CuGa2AsS2 (I-4m2) by HSE06 → lattice thermal conductivity along the a axis at 300 K from the Boltzmann transport equation with HSE06 10.89 W/m-K, phononic thermal conductivity κph parallel to the crystallographic b axis at 300 K from the BTE at the HSE06 level 10.89 W/m-K, κL,c (300 K, BTE, HSE06) 7.15 W/m-K, thermal-conductivity-weighted median phonon mean free path at 300 K from HSE06 BTE calculations 178.3 nm, isotropic average of κl at 300 K in the absence of isotopic disorder (HSE06 Boltzmann transport calculation) 9.70 W/m-K, four-phonon scattering fraction for heat-carrying phonons at 300 K (BTE, HSE06) 13.4 %
O₅Sr₂Y₂ (Pbam, orthorhombic) by r²SCAN → volume 17 Å3/atom
SrSc2S4 (Pnma), (101) surface by r²SCAN → surface energy per unit area 0.8 J/m²
stannite CuInS₄Zn₂, temperature: 300 by HSE06 → κL,c (300 K, BTE, HSE06) 13.63 W/m-K
InMgSc (P6₃/mmc, hexagonal) by r²SCAN+rVV10 → ωp,mid/ωp,max (principal values) 0.75, total solar absorptance of a smooth, flat surface 44 %, daylight transmittance at a film thickness of 200 nm 0.00 %, LSPR quality factor −ε′/ε″ (λ = 555 nm) 0.00, optical reflectivity at a wavelength of 555 nm 53 %, variation of reflectance R with polarisation at 555 nm 0 points
As₃O₁₂SbW₂ (Pm, monoclinic), temperature: 900, bands: hse06, carriers: electrons, doping: 19 by AMSET without the carriers' screening of phonons (r²SCAN's bands fitted to HSE06's, without spin-orbit coupling) → S (AMSET, ne = 10¹⁹ cm⁻³, T = 900 K) -516 μV/K, AMSET-calculated power factor (PF) at 900 K, maximised over electron concentration 4.7 μW/(cm K²), maximum n-type power factor along the best axis at 900 K (AMSET) 8.7 μW/(cm K²), thermoelectric power factor (PF) anisotropy ratio, best/worst axis, with electron doping optimised for the best axis (AMSET, T = 900 K) 671.9, ZT at optimal n-type doping (T = 900 K, assumed κL) 0.32
BeCdSb₄Sn₂ (I4̄2m, tetragonal) by Boltzmann equation in r²SCAN+rVV10 (remark: without scattering by electrons) → lattice thermal conductivity anisotropy ratio κ_max/κ_min at 300 K (BTE, r2SCAN) 1.16, smallest eigenvalue of the κL tensor at 300 K (r2SCAN-BTE) 9.63 W/m-K, r²SCAN+rVV10 κl,avg at T = 300 K 10.7 W/m-K
Nb₂Si₄V₃(100) slab (P2₁/c, monoclinic) by r²SCAN → surface energy per unit area 2.1 J/m²
Li2CdSnTe4 (I-4) by r²SCAN → volume 33 Å3/atom
MoNb₂Ru (Fm3̄m, cubic) by r²SCAN → computed E_gap 0.0 eV
La₂OSc₂ (P4/mmm, tetragonal) by r²SCAN+rVV10 → volume 24 Å3/atom
Fe₁₄SiTi (Cmmm, orthorhombic) by PBEsol → average phonon-limited current spin polarization 12 %, max. current spin polarization P_max over all directions (e–ph scattering only) 25 %, abs(mean current spin polarization), e–ph scattering only 12 %, ρph(300 K) along the most conductive axis 20.31 μΩ cm
Al₂BeN₄Si (I4̄, tetragonal) by HSE06 → E_form -1.4 eV atom⁻¹
Ga₅La₃O₁₄Sn (P3, trigonal) by r²SCAN → volume 13 Å3/atom; vs experiment: Ga5La3O14Sn (P321): volume = 13.19 Å³/atom (diffraction)
Pb3TiO5 (P21), (101) surface by r²SCAN → surface energy per unit area 0.3 J/m²
InS₃Sc (I4₁/amd, tetragonal), temperature: 300, grain: 50, mass of: In, mass: 45.0 by Boltzmann equation in r²SCAN, with In's mass set to 45 → wave-like tunneling fraction of the lattice thermal conductivity at 300 K from the Boltzmann transport equation in r2SCAN with the mass of one element altered 9.09 %, Γ_4ph/Γ_total of heat-carrying phonons at 300 K (r2SCAN, BTE, mass of one element changed) 6.1 %, κ-weighted median phonon MFP at 300 K with mass substitution on one element (Boltzmann transport, r2SCAN meta-GGA) 95.5 nm, lattice thermal conductivity along the a axis at 300 K from the Boltzmann transport equation in r2SCAN with the atomic mass of one element changed 4.52 W/m-K, b-axis lattice thermal conductivity at 300 K (BTE, r2SCAN) with the atomic mass of one element changed 4.52 W/m-K, r²SCAN Boltzmann transport lattice thermal conductivity κ_lat along c at 300 K with an artificial mass for one element 4.00 W/m-K